{"compound": "bcc tantalum metal", "system": "Zr substitutional, 1 in 32", "method": "r²SCAN+rVV10", "electronic density of states near the Fermi level (within about 0.4 eV) [states/eV per atom]": 1.249}
{"compound": "Ag6In8BiSb", "space_group": "Cm", "method": "GGA-PBEsol", "crystal density [g/cm^3]": 8.589, "avg. NN distance r_NN [Å]": 2.840, "a [Å]": 11.43, "lattice parameter b [Å]": 8.941, "cell length c [Å]": 7.178, "angle between the a and c axes of the conventional cell [degrees]": 91.97}
{"compound": "Si5C", "space_group": "I-4m2", "system": "B-for-C substitution, 1 in 5", "method": "r²SCAN", "a [Å]": 3.575, "cell length c [Å]": 15.60, "mean dopant–neighbour distance over the 4 closest atoms [Å]": 2.123, "volumetric strain based on volume per atom [%]": 0.937}
{"compound": "iridium(001) surface", "system": "11.6 Å film", "method": "PET-MAD-S 1.6 (machine-learned potential)", "surface energy σ [J m⁻²]": 3.0}
{"compound": "thortveitite-type Mg2As2O7", "space_group": "C2/m", "system": "(110) surface, 5.2 Å film", "method": "HSE", "remark": "doubtful: the cells may differ in a second way, such as a distortion that only some of them made, so their differences needn't come from the stated change", "computed E_g [eV]": 4.9}
{"compound": "ScGaGeSiO7", "space_group": "P1", "method": "HSE", "computed E_g [eV]": 5.8}
{"compound": "gallium(II) telluride", "space_group": "R3m", "system": "2D sheet, 1 layer", "method": "HSE06@PBE", "computed E_g (direct) [eV]": 2.531, "experiment": "GaTe (P63/mmc): smallest direct gap 1.45 eV (film, optical transmission)"}
{"compound": "gallium(II) sulfide", "space_group": "R-3m", "system": "2D sheet, 1 layer", "method": "PBE+D3(BJ)", "E_f [eV per atom]": -0.7}
{"compound": "ScVAs2Br2", "space_group": "Pm", "system": "sheet, 1 layer", "method": "PBE+D3(BJ)", "remark": "doubtful", "electron affinity χ [eV]": 4.4}
{"compound": "Al2S3", "space_group": "R-3c", "system": "(10-10) surface, 7.0 Å film", "method": "HSE", "computed E_g (direct) [eV]": 3.301, "experiment": "bulk Al2S3 (P61): band gap 4.1 eV"}
{"compound": "rhombohedral germanium monotelluride(11-20) surface", "system": "8.3 Å film", "method": "HSE06@PBE", "computed E_g [eV]": 0.9, "experiment": "bulk GeTe (distorted rock salt, R3m): band gap 0.6 eV"}
{"compound": "B1 rubidium fluoride(001) surface", "system": "17.2 Å film", "method": "HSE", "ionization energy [eV]": 7.1}
{"compound": "W3S5Te", "system": "neutral vacancy on the W sublattice (next to 6 S) in a sheet, 27-atom cell", "method": "GGA-PBEsol", "remark": "doubtful: the moment doesn't fit the electron count, so bands are partly filled on this k-mesh", "total spin moment per cell [μB]": 1.778, "maximum local spin moment [μB]": 0.148}
{"compound": "rock-salt scandium mononitride(001) surface", "space_group": "Fm-3m", "system": "4.5 Å film", "method": "GGA-PBE", "avg. NN distance r_NN [Å]": 2.136, "slab thickness between the outermost nuclei [Å]": 2.140, "shortest interatomic contact [Å]": 2.136}
{"compound": "CoNiSi2", "space_group": "P2_1", "method": "vdW-DF2", "electronic density of states near the Fermi level (within about 0.2 eV) [states/eV per atom]": 0.400}
{"compound": "SrCaC2O6", "space_group": "Pmc2_1", "method": "HSE06@PBE", "computed largest energy gap near the Fermi level [eV]": 6.746, "computed energy gap between occupied and unoccupied states [eV]": 6.746}